Calculations on 2H-SnS2 in P-3m1 with PBE+D3(BJ) yield a formation energy of -0.53 eV/atom. When SnS2 (P-3m1) is measured, the formation enthalpy is -168 kJ/mol (trigonal).
With MACE-MPA-0 (machine-learned potential), we obtain for Nb2WMo2 in No. 139 a formation energy of -0.09 eV/atom.
Calculations on Na4HF3 in Pm-3m with rev-vdW-DF2 yield a formation energy of -2.15 eV/atom.
With PBE+D3(BJ), we obtain for BaMg2Tl in No. 225 (remark: doubtful: it includes the strain energy of another functional's geometry) a formation energy of -0.13 eV/atom.
With MACE-MPA-0 (machine-learned potential), we obtain for Sn4S5TeSe2 in No. 8 a formation energy of -0.33 eV/atom.
With PBE, we obtain for PbSnO2 in No. 11 (remark: doubtful: it includes the strain energy of another functional's geometry) a formation energy of -1.08 eV/atom.
With PBE, we obtain for BaSr3Zr2Sn2O12 in No. 107 (remark: doubtful: it includes the strain energy of another functional's geometry) a formation energy of -2.74 eV/atom.
With r2SCAN, we obtain for ScAlO3 in No. 148 a formation energy of -3.56 eV/atom.
With r²SCAN+D3(BJ)-ATM, we obtain for InGaSb2 in Pmn21 a formation energy of -0.20 eV/atom.
With MACE-MPA-0 (machine-learned potential), we obtain for SrCu2O3 in Cmmm a formation energy of -1.46 eV/atom.
Calculations on TiMo3N2 in Imm2 with PBEsol yield a formation energy of -0.76 eV/atom.
With PBE, we obtain for TiTaSi2 in No. 71 a formation energy of -0.40 eV/atom.
With rev-vdW-DF2, we obtain for I3ClF12 in No. 8 a formation energy of -1.33 eV/atom.
With PBEsol, we obtain for FeCoPtNi in No. 10 a formation energy of -0.06 eV/atom.
Calculations on BaSrHgBi2 in No. 46 with PBE (remark: doubtful: it includes the strain energy of another functional's geometry) yield a formation energy of -0.68 eV/atom.
With PBE, we obtain for a freestanding sheet of Mo3SeS5 a formation energy of -0.85 eV/atom.
Calculations on BiTeI in No. 156 with revPBE+D3(BJ) yield a formation energy of -0.52 eV/atom. As measured, it has a formation enthalpy of -82.58 kJ/mol (298 K, EMF data of Aliev and Babanly 2008).
With SevenNet-0 (machine-learned potential), we obtain for monoclinic AlNbO4 a formation energy of -2.80 eV/atom.
Calculations on WMoGe2 in P-3m1 with PBEsol yield a formation energy of 0.02 eV/atom.
With PBE, we obtain for HfZr3Pt4Ge4 in No. 215 (remark: doubtful: it includes the strain energy of another functional's geometry) a formation energy of -0.97 eV/atom.
Calculations on ordered Sr0.375Ca0.625 in No. 139 with BLYP (remark: doubtful: it includes the strain energy of another functional's geometry) yield a formation energy of 0.02 eV/atom.
Calculations on a freestanding sheet of CeOS in No. 156 (1 monolayer) with MACE-MPA-0+D3(BJ) (machine-learned potential) yield a formation energy of -2.65 eV/atom.
With vdW-DF2, we obtain for a freestanding sheet of NbMoSe4 in No. 59 (1 monolayer) (remark: doubtful: it includes the strain energy of another functional's geometry) a formation energy of -0.48 eV/atom.
With LDA, we obtain for WS2 in P63/mmc (remark: doubtful: it includes the strain energy of another functional's geometry) a formation energy of -1.04 eV/atom. In the lab, it shows a formation enthalpy of -259.4 kJ/mol (thermochemical tables).
Calculations on TaNbSe2Te2 in No. 8 with PBE+D3(BJ) yield a formation energy of -0.61 eV/atom.
With PET-OMat-S (machine-learned potential), we obtain for Pt3Au2Ag in No. 38 a formation energy of 0.00 eV/atom.
With MACE-MPA-0 (machine-learned potential), we obtain for La2BiAlO6 in No. 148 a formation energy of -2.84 eV/atom.
With PET-OMAD-S (machine-learned potential), we obtain for ordered Hf0.5Zr0.5N in No. 141 a formation energy of -1.96 eV/atom.
With PBE, we obtain for HfS2 in P63mc (remark: doubtful: it includes the strain energy of another functional's geometry) a formation energy of -1.65 eV/atom.
With SevenNet-0 (machine-learned potential), we obtain for FeCo4 in C2/m a formation energy of -0.02 eV/atom.
With PBEsol, we obtain for HfScW2V2 in No. 44 a formation energy of 0.02 eV/atom.
With MACE-MPA-0 (machine-learned potential), we obtain for TiNb3Mo2C3 in P3m1 a formation energy of -0.43 eV/atom.